According to DFT (r2SCAN), the (01-1) facet of Bi3TaO8 (P-1) has a specific surface energy of 0.67 J/m^2.

At the hybrid DFT (HSE06) level, LiMnO2 (Pmmn) shows a maximum local moment m_max of 3.25 μB, a magnetization of 0.00 T and a magnetic energy difference ΔE = E_other − E_FM (lowest-energy other order) of -94 meV per magnetic atom. Measurements on it find an ordered moment of 3.69 μB (for Mn, at 11 K, by neutron diffraction, on a powder).

According to hybrid DFT (HSE06), Tl2CuF6 (I-4m2) has a net magnetic moment μ of 0.00 μB/atom.

At the DFT (r2SCAN) level, the (212) surface of TiMo2Si (P42/mmc) shows an E_vac − E_F of 3.88 eV.

According to r2SCAN+rVV10, HfCO4 (P-1) has a ρ_calc of 5.66 g/cm³, a formation energy with respect to competing phases of 49 meV per atom and an E_coh of 6.87 eV per atom.

At the DFT (r2SCAN) level, D022 Mn3Ge shows a formation enthalpy of -0.16 eV per atom.

At the r2SCAN+rVV10 level, RuTa2O7 (Pmmm) shows a formation enthalpy of -2.39 eV per atom.

According to hybrid DFT (HSE06), Cd3ZnCr8S16 (P63mc) has a computed min. direct gap of 2.14 eV.

According to DFT (r2SCAN), SrNb2 (P21/m) has a net magnetic moment μ of 0.02 μB/atom.

According to r2SCAN+U, KBaFe3O6 (P21) has a ρ_calc of 4.27 g/cm³ and a formation energy with respect to competing phases of 103 meV per atom.

According to DFT (r2SCAN), Nb7Sb8Te6 (Im-3m) has a V/N of 23.4 Å3/atom.

According to DFT (r2SCAN), Sr4O2(SO4)S (P21) has a computed min. direct gap of 3.48 eV.

At the r2SCAN+rVV10 level, Ni2HfZrS6 (R3m) shows a V/N of 19.9 Å3/atom.

At the r2SCANh level, Be19B2C9 (P63mc) shows a net magnetic moment μ of 0.00 μB/atom.

At the DFT (r2SCAN) level, Cs5PtAu3 (P63/mmc) shows a V/N of 39.3 Å3/atom.

At the hybrid DFT (HSE06) level, Fe2VS4 (C2) shows a computed min. direct gap of 1.15 eV.

According to PBEsol+DMFT at 600 K with a fixed double counting, paramagnetic, Nb3Fe8Zn (P3m1) has a charge gap of the paramagnetic DMFT solution of 0.0 eV, a maximum instantaneous local moment along a single axis (DMFT) of 2.66 μB and a largest long-lived local moment along one axis in paramagnetic DMFT of 2.33 μB.

At the r2SCAN+rVV10 level, Y4As2Se3 (C2/m) shows a formation energy with respect to competing phases of 4 meV per atom and an electronic density of states at the Fermi level N(E_F) of 0.03 per eV per atom.

According to LDA against the same mixture relaxed again, Y2BiSe (P63/mmc) (compare: mixture) has an E(compound) − E(competing-phase mixture) in DFT-LDA of 31 meV per atom.

At the DFT (r2SCAN) level, GaB (P-1) shows a computed energy gap of 0.00 eV.

According to DFT (r2SCAN), Ba2SrFeN3 (P4/nmm) has a maximum local moment m_max of 1.76 μB, a magnetization of 0.01 T, an abs((N_↑ − N_↓)/(N_↑ + N_↓)) at E_F of 10 % and a magnetic energy difference ΔE = E_other − E_FM (lowest-energy other order) of -49 meV per magnetic atom.

According to DFT (r2SCAN), Rh3Si5 (C2/m) (spin-unpolarized) has a formation enthalpy of -0.50 eV per atom.

According to DFT (r2SCAN), Ti3Mo13 (Amm2) has a formation enthalpy of -0.10 eV per atom.

At the hybrid DFT (HSE06) level, ReBr2Cl2 (Cmmm) shows a computed min. direct gap of 1.24 eV.